Computed values

DFT-PBE run on tetragonal Ba2TiTaO6 (barium titanium tantalum oxide) in P4/mmm, under 12 GPa pressure finished: electronic density of states near the Fermi level (within about 0.2 eV) = 0.191 states/eV per atom
DFT-PBE run on hexagonal Rb5CuSe3 (rubidium copper selenide) in P-62m, +3% equibiaxial strain in (11-20), other strain components zero finished: lowest optical phonon frequency at Γ (imaginary shown as negative) = 29.75 1/cm
DFT (r2SCAN) run on tetragonal NbAs (niobium arsenide) in I41md finished: elastic constant C44 = 88.79 GPa, Poisson's ratio (Voigt–Reuss–Hill average) = 0.269, polycrystalline longitudinal sound velocity = 6.117 km/s, transverse wave speed cT in a polycrystalline solid = 3.440 km/s, Debye characteristic temperature from elastic data = 438.2 K [lab value: Debye temperature = 450 K (Weyl semimetal phase, single crystal, calorimetric, thermal relaxation calorimetry)]
PET-OMAD-S (machine-learned potential) run on orthorhombic MoTa2CN2 in Amm2, shear strain of +3.6% between the [001] and [100] directions finished: strain-induced change in total energy = 7.881 meV atom⁻¹, shear stress σs = 6.220 GPa
r2SCAN+D3(BJ) run on CdI2-type HfTe2 finished: electronic density of states near the Fermi level (within about 0.2 eV) = 0.161 states/eV per atom, mean magnitude of the group velocity on the Fermi surface = 3.652 10⁵ m/s, VRH shear modulus G = 20.55 GPa, Hill Young's modulus EH = 48.90 GPa, elastic constant C11 = 81.65 GPa, elastic constant C12 = 14.91 GPa
PBE0 run on tetragonal Cs2PbSnBr6 (cesium lead tin bromide) in P4/mmm, +2.4% equibiaxial strain in (110), other strain components zero finished: calculated E_gap = 2.64 eV
DFT-PBEsol run on monoclinic ordered Ge0.75Si1.25C in Pm (remark: doubtful: it includes the strain energy of another functional's geometry) finished: formation enthalpy = 0.51 eV per atom
WC run on orthorhombic ordered Ge0.5Si0.5O2 in Cmmm, uniaxial strain ∥ [100]: -0.75% finished: calculated lowest direct bandgap = 3.085 eV
PET-OMat-S (machine-learned potential) run on AlBSb2, ultrathin sheet finished: average two-dimensional elastic modulus E2D = 48.10 N/m
DFT-PBE run on hexagonal La2VMoN4 (lanthanum vanadium molybdenum nitride) in P-6m2 finished: formation enthalpy = -0.78 eV per atom
LAK run on trigonal Pb2Si3C5 in P3m1 finished: me* = 0.18 m0
revPBE run on Sb2Te3, ultrathin sheet finished: me* = 0.10 m0